Crystal, Space group, Case, observed, Theory, Remark, Result
BaSrAg8Zn2, P-6m2, -, -, r2SCAN+SOC, -, atomic volume 21.6 A^3/atom
cubic TiAl3, -, "Na_Ti center, 1 in 8", -, r2SCAN+SOC, -, average DOS within approximately ±0.4 eV of the Fermi level 0.452 states/eV per atom
MoNi2, -, "thin (001)-oriented layer, about 8 Å thick ({0001} on the underlying hexagonal axes), with Pd for the outermost Ni", -, GAM, -, vacuum work function 4.91 eV
BaZnO2(100) slab, "Pnma, orthorhombic", 14.9 Å film, -, HISS+SOC, -, theoretical smallest direct gap 2.946 eV
Sc4Ru2PdGa, "R-3m, rhombohedral", -, -, PBEsol, -, atomic volume 16.7 A^3/atom
W3MoS6Se2, "P-6m2, hexagonal", "Va_W^0 center (next to 6 S), 36-atom cell, from the pure elements", -, PET-OMat-S (machine-learned potential), doubtful: it includes the strain energy of another functional's geometry, ΔEf 5.70 eV
PtCu2Al, C2/m, -, -, PBEsol, -, aggregate shear-wave velocity VS 2.274 km s⁻¹; Debye temperature (elastic) 324.2 K
ZnAs2(001) slab, "P21/c, monoclinic", 7.8 Å film, "bulk ZnAs2 (monoclinic, P21/c): band gap = 1.05 eV (exciton optical spectroscopy)", HSE06, -, theoretical smallest direct gap 1.372 eV
ordered Sc0.2In0.8N, "Cm, monoclinic", -, -, LDA, -, theoretical largest Eg near the Fermi energy 0.514 eV; theoretical HOMO-LUMO gap 0.514 eV
Zr2MgTi5Ru4, "Imma, orthorhombic", far pair, -, OFR2, -, average DOS within approximately ±0.4 eV of the Fermi level 0.737 states/eV per atom
Mg2PbSe2Te, "Cmc21, orthorhombic", -, -, r2SCAN, -, a 14.38 angstrom; length of lattice vector b 7.754 angstrom; cell parameter along the c axis 6.828 angstrom; theoretical density 4.722 g/cc; mean nearest-neighbour distance 2.675 angstrom; average nearest-neighbor distance around Pb (CN = 5) 3.205 angstrom
Sc3HfC2S2, "P3m1, trigonal", -, -, PBEsol, -, elastic constant C33 289.3 GPa; elastic constant C44 111.7 GPa; Hill-averaged Poisson ratio 0.204; aggregate compressional wave velocity VP 7.190 km s⁻¹; aggregate shear-wave velocity VS 4.385 km s⁻¹; Debye temperature (elastic) 587.9 K
Ir2Rh3NiPt, "P-1, triclinic", -, -, LDA, -, average DOS within approximately ±0.4 eV of the Fermi level 1.373 states/eV per atom
RhTeCl, -, 2D form, -, HSE06, -, electron affinity 4.11 eV
Hf3Si, "Pm-3m, cubic", -, -, PET-OMAD-S (machine-learned potential), -, atomic volume 18.8 A^3/atom
Nb2Ir2GaSb, I-42d, -, -, PBEsol, -, elastic constant C44 84.34 GPa; highest zone-center phonon frequency of the computed cell 255.7 cm-1; Hill-averaged Poisson ratio 0.328; aggregate compressional wave velocity VP 5.092 km s⁻¹; aggregate shear-wave velocity VS 2.575 km s⁻¹; Debye temperature (elastic) 324.1 K
WNbCr2C3, Cm, -, -, r2SCAN, doubtful, magnetization M 0.07 Bohr magnetons per atom
La2AuGe, "P4/mmm, tetragonal", "Pt_Au center, 1 in 8", -, PBEsol, -, a 3.629 angstrom; cell parameter along the c axis 7.654 angstrom; mean distance between the dopant and its 8 nearest neighbours 3.126 angstrom; relative variation of the volume per atom -0.481 %
ordered Ta0.375Nb0.625P, "Cm, monoclinic", "Ge_P center (site 4 of 8), 1 in 16", -, PBEsol, -, average DOS within approximately ±0.4 eV of the Fermi level 0.334 states/eV per atom
SeS2, "P1, triclinic", "Te_Se center (site 1 of 2), 1 in 12", -, r2SCAN+D3(BJ), doubtful: it includes the strain energy of another functional's geometry, substitutional energy -0.04 eV
Ti2ZnAl3, -, "thin (100)-oriented layer, about 8 Å thick (on the ordered crystal's own axes)", -, WC, -, vacuum work function 3.77 eV
AmOCl, "P4/nmm, tetragonal", "Cu_i^0 center, 24-atom cell", -, r2SCAN, doubtful: it relaxed to a cell whose proportions differ from the given one's by over 8%, average DOS within approximately ±0.4 eV of the Fermi level 0.691 states/eV per atom; spin polarization near the Fermi level 100 %; net spin magnetisation per cell 49 Bohr magnetons; maximum spin magnetic moment on a single atom 5.496 Bohr magnetons
BaAg2Al2, P4/nmm, "(100) surface, 9.2 Å film", -, HSEsol, -, average DOS within approximately ±0.2 eV of the Fermi level 0.522 states/eV per atom
Sc2InN3, "C2/c, monoclinic", "In_Sc^0 center (site 2 of 2), 36-atom cell, from the pure elements", -, rev-vdW-DF2, doubtful: it includes the strain energy of another functional's geometry, ΔEf 4.73 eV
Ta6PtSn, Pm-3, "neutral Pt vacancy, 32-atom cell, from the pure elements", -, MS1, -, ΔEf 5.55 eV
Zr2Sn(100) slab, "P4/nmm, tetragonal", 8.1 Å film, -, r2SCAN+rVV10, -, average DOS within approximately ±0.2 eV of the Fermi level 1.215 states/eV per atom
BaHg2Ga3, "P6/mmm, hexagonal", -, -, PET-MAD-S 1.6 (machine-learned potential), -, bulk modulus B 43 GPa
Cs4SeSO6, "P3m1, trigonal", -, -, SevenNet-l3i5 (machine-learned potential), -, aggregate shear-wave velocity VS 1.061 km s⁻¹; Debye temperature (elastic) 121.8 K
TiPtSe4, -, "Ta substituting for Ti in a sheet, 1 in 6", -, r2SCAN+SOC, doubtful: it includes the strain energy of another functional's geometry, substitutional energy 1.41 eV
Al4P2BiAs, "I-4, tetragonal", -, -, PBEsol, -, mh* (harmonic average over directions) 0.238 m0; shear modulus (VRH average) 37.19 GPa; VRH Young's modulus 94.77 GPa; highest zone-center phonon frequency of the computed cell 419.0 cm-1; mixing energy relative to Al2PBi and Al2PAs in the I-42d structure 21.73 meV/atom; Hill-averaged Poisson ratio 0.274
Ga3PAs2(100) slab, "C2, monoclinic", 11.8 Å film, -, LDA, -, electron affinity 4.34 eV
YAu2Zn5, C2/m, -, -, PBEsol, -, average DOS within approximately ±0.4 eV of the Fermi level 0.341 states/eV per atom